At the r²SCAN level, Cs<sub>2</sub>LiAgCl<sub>4</sub> (P4mm) shows a cell volume per atom of 30.2 Å^3/atom.
At the GGA-PBEsol level, La<sub>2</sub>Pd<sub>2</sub>Au<sub>3</sub> (C2/m) shows a cell volume per atom of 20.9 Å^3/atom.
According to r²SCAN-L, PbBrI (P-62m) has a cell volume per atom of 32.7 Å^3/atom.
According to GGA-PBEsol, TaAs (P6<sub>3</sub>/mmc) has a cell volume per atom of 16.9 Å^3/atom.
According to r²SCAN, BaPb<sub>3</sub>V<sub>2</sub>O<sub>8</sub> (Amm2) has a cell volume per atom of 14.2 Å^3/atom.
According to r²SCAN, TaRh<sub>3</sub> (P6<sub>3</sub>/mmc) has a cell volume per atom of 14.4 Å^3/atom. Experimentally, TaRh3 (Pm-3m) has a volume of 14.38 Å³/atom (diffraction).
At the GGA-PBEsol level, Hf<sub>4</sub>Zr<sub>3</sub>Ti (Pmn2<sub>1</sub>) shows a cell volume per atom of 21.3 Å^3/atom.
At the GGA-PBEsol level, WIrRh (P2<sub>1</sub>/m) shows a cell volume per atom of 14.3 Å^3/atom.
According to DFT-LDA, IrRh<sub>3</sub> (Pmmm) has a cell volume per atom of 13.4 Å^3/atom.
According to GGA-PBEsol, Ti<sub>3</sub>CoPd<sub>2</sub> (P4/mmm) has a cell volume per atom of 14.2 Å^3/atom.
According to r²SCAN, UBi2 (P4/nmm) (remark: not the ground state) has a cell volume per atom of 31.0 Å^3/atom. In experiments on UBi2 (P4/nmm), the volume is 29.33 Å³/atom (diffraction).
At the HSEsol level, NiPd<sub>5</sub>Si<sub>3</sub> (Amm2) shows a cell volume per atom of 13.2 Å^3/atom.
At the r²SCAN level, Fe<sub>2</sub>CoPdNi<sub>2</sub> (C2/m) shows a cell volume per atom of 12.0 Å^3/atom.
At the GGA-PBEsol level, Al<sub>5</sub>NAs<sub>3</sub>Sb (Cm) shows a cell volume per atom of 20.7 Å^3/atom.
According to r²SCAN, Ti4IrAu (P4/mmm) has a cell volume per atom of 16.2 Å^3/atom.
According to r²SCAN, Fr<sub>2</sub>NaInF<sub>6</sub> (Fm-3m) has a cell volume per atom of 18.3 Å^3/atom.
According to r²SCAN+rVV10, Ca<sub>2</sub>MnRe<sub>3</sub>O<sub>16</sub> (Cm) has a cell volume per atom of 15.2 Å^3/atom.
At the GGA-PBEsol level, Sr<sub>2</sub>PdCuAs<sub>2</sub> (Amm2) shows a cell volume per atom of 22.6 Å^3/atom.
At the r²SCAN level, AgCuAl2Te4 (I-42m) shows a cell volume per atom of 28.9 Å^3/atom.
At the rVV10 level, WReS<sub>3</sub>Se (Cm) shows a cell volume per atom of 19.2 Å^3/atom.
According to PET-OMAD-S (machine-learned potential), CuInSn (F-43m) has a cell volume per atom of 21.0 Å^3/atom.
According to PET-MAD-S 1.6 (machine-learned potential), Hg4Sn2SiGeAs8 (Amm2) has a cell volume per atom of 26.6 Å^3/atom.
At the EAM (force field) level, β-CoAl shows a cell volume per atom of 13.1 Å^3/atom.
At the r²SCAN level, Fe<sub>2</sub>Pt<sub>3</sub>Ni<sub>4</sub> (C2/m) shows a cell volume per atom of 12.6 Å^3/atom.
According to GGA-PBEsol, BaSrZr2O6 (I-42m) has a cell volume per atom of 14.2 Å^3/atom.
At the r²SCAN level, Ga<sub>4</sub>Al<sub>2</sub>N<sub>3</sub>As<sub>2</sub>P (R3) shows a cell volume per atom of 16.0 Å^3/atom.
According to r²SCAN+rVV10, CuGe4 (P3121) has a cell volume per atom of 17.7 Å^3/atom.
At the MS-B86bl level, Ba<sub>2</sub>SrSnO (P4/mmm) shows a cell volume per atom of 31.7 Å^3/atom.
According to r²SCAN, low cristobalite (SiO<sub>2</sub>) has a cell volume per atom of 14.3 Å^3/atom. Experimentally, it has a volume of 14.35 Å³/atom (diffraction).
According to r²SCAN, Nb<sub>2</sub>TiGe<sub>2</sub> (P4/mbm) has a cell volume per atom of 16.4 Å^3/atom.
At the GGA-PBEsol level, RbTl<sub>2</sub>ClBr<sub>2</sub> (Cm) shows a cell volume per atom of 35.3 Å^3/atom.
According to r²SCAN, Cr12Pd3Rh (Fm-3) has a cell volume per atom of 12.3 Å^3/atom.